formula; symmetry; system; expt.; method; remark; highest optical phonon frequency at Γ [cm⁻¹]
SrZn2N2; P-3m1, #164; -; -; PBEsol; without LO-TO splitting; 459
Ti4Ni4In2SbAs; I-4, #82; -; -; r2SCAN; without LO-TO splitting; 287
Au3VTe4; P-43m; on the lattice of Ag3VTe4; -; HISS; without LO-TO splitting; 265
BaRh2Sn; R-3m, #166; -1.5% [0001] uniaxial strain; -; r2SCAN; without LO-TO splitting; 209
MgMnNi4Au2N2; I4/mmm; -3% biaxial strain in the (100) plane, other dimensions held; -; PBEsol; "not the ground state; without LO-TO splitting"; 718
gallium antimonide (GaSb); -; at p = 1.5 GPa; GaSb (F-43m): highest zone-centre phonon 226 cm⁻¹ (by Raman scattering, on a bulk sample); PBEsol; without LO-TO splitting; 230
Mg2BeHg3Se3Te3; Cm, #8; -; -; PBEsol; without LO-TO splitting; 386
Ti3GeN2; P63/mmc, #194; -; -; PET-MAD-S 1.6 (machine-learned potential); without LO-TO splitting; 556